We ran LAK on trigonal Sc2SnN3 (P-3m1, no. 164) (remark: doubtful: it includes the strain energy of another functional's geometry) and found that its ΔH_f is -1.10 eV/atom.
When tetragonal Fe3Al (I4/mmm, no. 139) ((001)-plane biaxial strain: -2%) is calculated with EAM (force field), the energy difference ΔE with respect to the unstrained lattice is 6.800 meV per atom and the mean in-plane normal stress in the tension-positive convention is -4.344 GPa.
When ε-Ti2N (P4_2/mnm, no. 136) (-3% strain applied along the [001] axis) is calculated with r2SCAN+D3(BJ), the DOS near E_F (about ±0.2 eV) is 0.436 states/eV per atom, the energy difference ΔE with respect to the unstrained lattice is 15.70 meV per atom and the uniaxial normal stress (compression negative) is -14.14 GPa.
We ran DFT-r2SCAN on monoclinic Hf3ZrC2 (Pm, no. 6) (+2% strain applied along the [010] axis) (remark: doubtful: the average over energy may be far from the value at the Fermi level itself, and can even change the other way) and found that its DOS near E_F (about ±0.2 eV) is 0.553 states/eV per atom.
When hexagonal Zr6GeBi2 (P-62m, no. 189) (P-62m ordering, 50% unlike pairs) is calculated with DFT-PBEsol, the cell volume per atom is 22.0 Å^3/atom.
We ran DFT-r2SCAN on rhombohedral CaY2ZrO6 (R3, no. 146) (+6.75% shear deformation between [0001] and [11-20]) (remark: doubtful) and found that its directionally averaged hole effective mass (harmonic mean) is 2.617 m_e.
When hexagonal ZrO (P-62m) is calculated with DFT-r2SCAN, the cell volume per atom is 12.9 Å^3/atom. Experimentally, ZrO (Fm-3m) has a volume of 12.33 Å³/atom (diffraction).
We ran DFT (LDA) on monoclinic Cd4SSe2Te (P2/m, no. 10) (remark: doubtful: it includes the strain energy of another functional's geometry) and found that its ΔH_f is -0.38 eV/atom.
When trigonal CaCd2P2 (P-3m1, no. 164) ((0001)-plane biaxial strain: -1%) is calculated with DFT-PBEsol, the wavenumber of the lowest-lying optical phonon at the Brillouin zone centre (negative if imaginary) is 78.91 1/cm.
We ran HSE06+D3(BJ) on monoclinic C4H4N8O2 (P2_1/c, no. 14) (pressurized to 3 GPa) (remark: without LO-TO splitting) and found that its highest-frequency Γ mode without LO–TO splitting is 3414 1/cm.
When tetragonal LaCoIn5 (P4/mmm, no. 123) (+2.25% shear deformation between [100] and [001]) is calculated with DFT-PBEsol, the DOS near E_F (about ±0.2 eV) is 0.384 states/eV per atom, the energy difference ΔE with respect to the unstrained lattice is 1.282 meV per atom and the shearing stress is 0.812 GPa.
When hexagonal MgZrPd2 (P6_3/mmc, no. 194) is calculated with DFT (LDA), the ΔH_f is -0.69 eV/atom.
When FeCoPdNi (P2/m) (+0.5% biaxial strain in the (001) plane) is calculated with AM05, the net magnetic moment μ is 1.37 μ_B/atom. Experimentally, unstrained FeCoPdNi (alloy, Fm-3m) has a saturation moment per atom of 1.453 μB (50 K, isothermal magnetization).
When monoclinic C8H8BrNO2 (P2_1, no. 4) is calculated with rVV10, the wavenumber of the lowest-lying optical phonon at the Brillouin zone centre (negative if imaginary) is 26.28 1/cm.
We ran r2SCAN+rVV10 on orthorhombic Mo2VReS8 (Imm2, no. 44) ((010)-plane biaxial strain: +1.2%) and found that its conduction-band effective mass is 0.75 m_e.
When Ta2VFe3 (R-3m) (spins parallel) is calculated with HISS, the largest atomic spin magnetic moment is 2.991 Bohr magnetons.